With TPSS, we obtain for SrAg2ZrSn2 (space group R3m) (+1.6% biaxial strain in the (0001) plane, other dimensions held) a calculated band gap of 0.00 eV. Calculations on InGa3O6 (space group R32) with HSE06@PBE yield a calculated band gap of 3.77 eV. In the lab, In0.5Ga1.5O3 (alloy, monoclinic beta-Ga2O3 type (dominant), C2/m) shows a band gap of 4.55 eV (film). With rSCAN, we obtain for GaAlN2 (space group R3m) a calculated band gap of 3.23 eV. Calculations on macedonite (lead titanate) (+2% biaxial strain in the (001) plane, other dimensions held) with B3LYP yield a calculated band gap of 3.31 eV.